Calculated properties

r2SCAN+SOC gives trigonal BeS4Te2Zn5 (space group #156) (remark: doubtful: it includes the strain energy of another functional's geometry) a formation energy of -0.79 eV/atom.
GGA-PBEsol gives tetragonal Ag2CuTaTe4 (space group #111) a long-wavelength refractive index (mean over directions) of 2.881.
PET-OMat-S (machine-learned potential) predicts that rhombohedral Al2As3In2Sb (space group #160) has a shear modulus (Hill average) of 25.33 GPa, a Young's modulus (Hill average) of 65.19 GPa, an elastic constant C11 of 86.43 GPa, an elastic constant C12 of 32.01 GPa, an elastic constant C13 of 30.20 GPa and an elastic constant C33 of 101.6 GPa.
HSE predicts that orthorhombic AuBiRb2 (space group #63) has a density of 5.929 g/cm³, a mean distance to the nearest neighbour of 3.203 Å, a lattice constant a of 11.29 Å, a lattice constant b of 8.047 Å, a lattice constant c of 7.114 Å and a mean distance from the Au site to its 2 nearest neighbours of 2.744 Å.
HSE12s predicts that orthorhombic GaRu3Sc2 (space group #65) (lattice fixed to that of Sc2Ru3Sn) has a calculated band gap of 0.00 eV.
SCAN+rVV10 predicts that tetragonal SnSr4Te5 (space group #139) (remark: doubtful: it includes the strain energy of another functional's geometry) has a formation energy of -1.59 eV/atom.
MS0 gives cubic CF3Hf4 (space group #221) (lattice fixed to that of Hf4CN3) a calculated band gap of 0.00 eV.
GGA-PBEsol gives tetragonal Cu2PS4 (space group #121) ((001) plane strained biaxially by +1.2%) a volume of 18.7 Å³/atom.
PBEsol+D3 predicts that tetragonal AuH5Rb2 (space group #107) has a shear modulus (Hill average) of 7.08 GPa, a Young's modulus (Hill average) of 18.50 GPa, an elastic constant C11 of 23.94 GPa, an elastic constant C12 of 12.90 GPa and an elastic constant C13 of 11.58 GPa.
GGA-PBEsol predicts that triclinic CdHgPb4S4Se2 (space group #1) has a volume of 25.8 Å³/atom.
HISS predicts that tetragonal GaNi2Ti3 (space group #123) (lattice fixed to that of Sc3Ni2Ga) has a net magnetic moment of 0.70 μB/atom.
vdW-DF3-opt2 predicts that Pt2Mo-type VNi2 (space group Immm) (+2% uniaxial strain along [001]) has a volume of 11.2 Å³/atom. When unstrained VNi2 (Immm) is measured, the volume is 11.57 Å³/atom (diffraction).
GGA-PBEsol predicts that MnGa2S3O (space group P1) has a bulk modulus of 52 GPa.
SOGGA predicts that hexagonal P2RuW (space group #194) has a calculated band gap of 0.00 eV.
r2SCAN+rVV10 predicts that TiRhNi2 (space group I4/mmm) has a formation energy of -0.48 eV/atom.
LDA predicts that hexagonal CaCsF6Sc (space group #174) (remark: doubtful) has a hole mass (harmonic mean over directions) of 9.033 m_e.
GGA-PBEsol predicts that rhombohedral C6CaMgN6O6Sr (space group #146) has a mean electronic relative permittivity of 3.511, a long-wavelength refractive index (mean over directions) of 1.874 and a birefringence (extraordinary less ordinary index) of -0.331.
r2SCAN+rVV10 gives cubic AuNiTe (space group #216) a density of states within about 0.2 eV of the Fermi level of 0.490 states/eV per atom and a mean Fermi velocity of 6.513 10⁵ m/s.
HSE predicts that Li2InAlSe3S (space group P1) (remark: doubtful: it includes the strain energy of another functional's geometry) has an energy of mixing from Li2InAlSe4 and Li2InAlS4 in the I-4 structure of 2.791 meV/atom.
HSE predicts that trigonal BaCd2LaZn2 (space group #164) has a calculated band gap of 0.00 eV.
BEEF-vdW predicts that tetragonal HgNa2S2 (space group #139) has a formation energy of -0.80 eV/atom.
PET-OMAD-S (machine-learned potential) predicts that Ba2SrCaS4 (space group P2/m) has a formation energy of -2.13 eV/atom.
PET-MAD-S 1.6 (machine-learned potential) predicts that tetragonal CdPb2S2Se (space group #139) has a shear modulus (Hill average) of 21.20 GPa, a Young's modulus (Hill average) of 56.32 GPa, an elastic constant C11 of 87.10 GPa, an elastic constant C12 of 49.79 GPa, an elastic constant C13 of 25.99 GPa and an elastic constant C33 of 114.9 GPa.
HISS gives monoclinic MgSn2 (space group #12) a calculated band gap of 0.00 eV.
GGA-PBEsol predicts that rhombohedral Cd2Pb2SSe3 (space group #160) has a hole mass (harmonic mean over directions) of 0.383 m_e.
HSE gives tetragonal AlFeGe (space group #129) (+4.5% shear deformation between [110] and [001]) a density of states within about 0.2 eV of the Fermi level of 0.305 states/eV per atom, an energy relative to the unstrained cell of 6.159 meV/atom and a shear stress of 3.139 GPa.
LDA+U gives rhombohedral O6Sc2SiZn (space group #146) a calculated smallest direct gap of 4.657 eV.
GGA-PBEsol gives InAl3P3Sb (space group Amm2) a formation energy of -0.30 eV/atom.
HSE gives hexagonal CSScY (space group #186) (remark: doubtful) a calculated band gap of 0.64 eV.
r2SCAN+D3(BJ)-ATM gives tetragonal AgNbO4Rb2 (space group #82) a mean electron effective mass of 0.71 m_e.
MACE-MPA-0 (machine-learned potential) gives orthorhombic CuMoRuW (space group #25) a formation energy of 0.17 eV/atom.
MACE-MPA-0 (machine-learned potential) predicts that rhombohedral As4B2In3N (space group #160) has a formation energy of 0.24 eV/atom.